Zr2CuSb3 in P-4m2 was studied in DFT-r2SCAN, where its volume equals 22.2 Å^3/atom. When Zr2CuSb3 (P-4m2) is measured, the volume is 22.51 Å³/atom (diffraction). Within phonons alone in r²SCAN, at 300 K, Cu3SiSe4 in I-42m is found to have an electron mean free path λ at 300 K (r2SCAN) of 5.8 nm. Within DFT-r2SCAN, hexagonal Mn3Sn(11-20) in P63/mmc is found to have an electron work function of 4.14 eV. Within Boltzmann equation in r²SCAN, ordered Mg0.25Zn0.75O in Cm is found to have a fraction of the phonon thermal conductivity carried by interband tunneling at 300 K (r2SCAN BTE) of 1.00 %, a ratio of κ_L in the most conductive direction to that in the least conductive at 300 K (Boltzmann transport, r²SCAN) of 1.22, a κ_lat along the lowest-conductivity axis (T = 300 K, BTE, r²SCAN) of 26.29 W m-1 K-1, a mean phonon Γ/ω at 300 K (r2SCAN BTE) of 0.90 % and a r²SCAN-calculated mean κ_ph at 300 K of 28.3 W m-1 K-1. EuTb2S4 in I-42d was studied in DFT-HSE06 (remark: 4f levels left out), where its computed E_g equals 1.64 eV. YCu3Se3 in R-3 was studied in HSE06 with independent particles, where its independent-particle optical dielectric constant from the HSE06 band structure equals 8.05 and its linear absorption coefficient at a wavelength of 193 nm from HSE06 hybrid-functional bands equals 94.48 per μm. LiCa2FeN2 in P42/mnm was studied in DFT-r2SCAN (remark: without LO-TO splitting), where its highest phonon wavenumber at q = 0 (without LO–TO splitting) equals 713 cm-1. Within DFT-r2SCAN, Ba10Bi4O3 in I4/mmm is found to have a volume of 34.5 Å^3/atom. Within Boltzmann transport at a constant relaxation time (r²SCAN's bands fitted to HSE06's, with spin-orbit coupling), ottemannite ditin trisulfide (temperature: 600, bands: hse06, doping: 19) is found to have a CRTA Seebeck coefficient α at n_h = 10¹⁹ cm⁻³ and T = 600 K of 409 μV/K, a transport effective mass at a hole density of 10¹⁹ cm⁻³ and 600 K of 0.82 m_e, a Fermi surface complexity factor at a hole concentration of 10¹⁹ cm⁻³ and 600 K of 1.8, a p-type PF_max (600 K, τ = 10 fs) of 17.2 μW/(cm K²), a maximum p-type power factor along the best axis at 600 K (τ = 10 fs) of 26.5 μW/(cm K²) and a thermoelectric power factor (PF) anisotropy ratio, best/worst axis, with hole doping optimised for the best axis (T = 600 K) of 7.9. Within r²SCAN+rVV10, CdIn4P4Se in R3m is found to have a volume of 26.0 Å^3/atom. Within Boltzmann equation in r²SCAN, with Cd's mass set to 200.6, ordered CdSe0.75S0.25 in R3m (temperature: 300, mass of: Cd, mass: 200.6) is found to have a wave-like tunneling fraction of the lattice thermal conductivity at 300 K from the Boltzmann transport equation in r2SCAN with the mass of one element altered of 2.16 %, a four-phonon contribution to the total scattering rate of heat-carrying phonons at 300 K with one element's mass modified (BTE, r2SCAN) of 44.3 %, a Λ_50 at 300 K (phonon BTE, r2SCAN, mass of one element changed) of 101.3 nm, a κ_L along a at 300 K (BTE, r2SCAN, one element's mass modified) of 5.24 W m-1 K-1, a phonon thermal conductivity along the b axis at T = 300 K from r²SCAN Boltzmann transport calculations with the mass of one atomic species modified of 5.24 W m-1 K-1 and a phonon thermal conductivity in the c direction at 300 K from the BTE with r2SCAN force constants and one element assigned a different mass of 5.31 W m-1 K-1. Within DFT-r2SCAN, Au2ZnGa2 in P63/mmc is found to have a volume of 18.6 Å^3/atom.